HgP$_{2}$ (Pna2$_{1}$), -1.5% axial strain in the [001] direction
functional: DFT (r2SCAN)
remark: without LO-TO splitting
highest-frequency Γ mode without LO–TO splitting: 466 cm⁻¹

BaCoLa$_{2}$ (R3m)
functional: DFT (PBEsol)
remark: without LO-TO splitting
highest-frequency Γ mode without LO–TO splitting: 151 cm⁻¹

Cd$_{4}$MgSe$_{5}$TeZn (Cm), -3% (001) biaxial strain, out-of-plane dimension fixed
functional: hybrid DFT (HSE06)
remark: without LO-TO splitting
highest-frequency Γ mode without LO–TO splitting: 322 cm⁻¹

CoCu5 (Cmmm)
functional: DFT (r2SCAN)
remark: without LO-TO splitting
highest-frequency Γ mode without LO–TO splitting: 262 cm⁻¹

CrV$_{4}$ (R$\bar{3}$m)
functional: DFT (r2SCAN)
remark: without LO-TO splitting
highest-frequency Γ mode without LO–TO splitting: 280 cm⁻¹

GaNSr (P4/nmm), -1% axial strain in the [100] direction
functional: DFT (PBEsol)
remark: without LO-TO splitting
highest-frequency Γ mode without LO–TO splitting: 679 cm⁻¹

Ba$_{2}$IrNZn (P4/mmm), +2% axial strain in the [110] direction
functional: HISS
remark: without LO-TO splitting
highest-frequency Γ mode without LO–TO splitting: 816 cm⁻¹

PtTa (P4/mmm)
functional: DFT (PBEsol)
remark: without LO-TO splitting
highest-frequency Γ mode without LO–TO splitting: 162 cm⁻¹

CdSeSnTe (R$\bar{3}$m)
functional: rev-vdW-DF2
remark: without LO-TO splitting
highest-frequency Γ mode without LO–TO splitting: 143 cm⁻¹

InGa2B2P5 (R3m), at 1.5 GPa
functional: DFT (r2SCAN)
remark: without LO-TO splitting
highest-frequency Γ mode without LO–TO splitting: 741 cm⁻¹

CuPt$_{4}$ (I4/m), biaxial ε$_{∥}$ = +0.8%, (001) plane
functional: MEAM (force field)
remark: without LO-TO splitting
highest-frequency Γ mode without LO–TO splitting: 170 cm⁻¹

HgIO$_{2}$Sb (P2$_{1}$/m)
functional: DFT (PBEsol)
remark: without LO-TO splitting
highest-frequency Γ mode without LO–TO splitting: 553 cm⁻¹

AgLaSi (I4$_{1}$md)
functional: MACE-MPA-0 (machine-learned potential)
remark: without LO-TO splitting
highest-frequency Γ mode without LO–TO splitting: 259 cm⁻¹

ceria (CeO2) (Fm-3m), -3% biaxial strain in the (110) plane
functional: DFT (PBEsol)
remark: without LO-TO splitting
highest-frequency Γ mode without LO–TO splitting: 487 cm⁻¹
experiment: unstrained CeO2 (cubic fluorite, Fm-3m): highest zone-centre phonon 464 cm⁻¹ (ceramic, 300 K, Raman scattering)

cristobalite-type germanium dioxide (P4$_{1}$2$_{1}$2), +0.75% axial strain in the [100] direction
functional: DFT (PBEsol)
remark: without LO-TO splitting
highest-frequency Γ mode without LO–TO splitting: 911 cm⁻¹
experiment: unstrained GeO2 (rutile-type, P42/mnm): highest zone-centre phonon 873 cm⁻¹ (300 K, micro-Raman spectroscopy)

InY$_{2}$Zn (P4/mmm), -1.2% axial strain in the [001] direction
functional: DFT (PBEsol)
remark: without LO-TO splitting
highest-frequency Γ mode without LO–TO splitting: 158 cm⁻¹